{"formula": "PtCu₄(110)", "sg": "I4/mmm, #139", "case": "7.7-Å-thick slab", "xc": "DFT (r2SCAN)", "mean distance to the nearest neighbour [Å]": 2.463, "distance between the film's outermost nuclei [Å]": 5.850, "shortest distance between two atoms [Å]": 2.430}
{"formula": "ZrWSi", "sg": "Pnma, #62", "xc": "PET-MAD-S 1.6 (machine-learned potential)", "volume [Å³/atom]": 17}
{"formula": "CaScCu₂Ga₂(112̄0)", "sg": "P3̄m1, #164", "case": "8.6-Å-thick slab", "xc": "vdW-DF", "work function [eV]": 3.6}
{"formula": "Hf4IrAu", "sg": "P4/mmm", "case": "(110) surface, 9.1 Å film", "xc": "DFT (LDA)", "work function [eV]": 3.7}
{"formula": "Ir₄RhAl₅", "sg": "P4/mmm, #123", "xc": "PET-OMat-S (machine-learned potential)", "formation energy [eV/atom]": -1.0}
{"formula": "Ni₃Pd₃AgBi", "sg": "Amm2, #38", "xc": "r²SCAN+rVV10", "volume [Å³/atom]": 15}
{"formula": "Lu₂Si₂O₇ (lutetium pyrosilicate)", "sg": "P4₁2₁2, #92", "case": "neutral O vacancy (V_O) (site 2 of 4), calculated in a cell of 44 atoms", "lab value": "undoped Lu2Si2O7 (C2/m): optical gap = 7.15 eV (10 K, exciton peak in synchrotron VUV luminescence excitation)", "xc": "hybrid DFT (HSE06)", "calculated widest gap near the Fermi level [eV]": 4.048, "calculated gap between filled and empty levels [eV]": 4.048}
{"formula": "Cd6Zn6S9Te2Se", "sg": "P31m", "xc": "DFT (PBEsol)", "mean electron effective mass [m_e]": 0.12}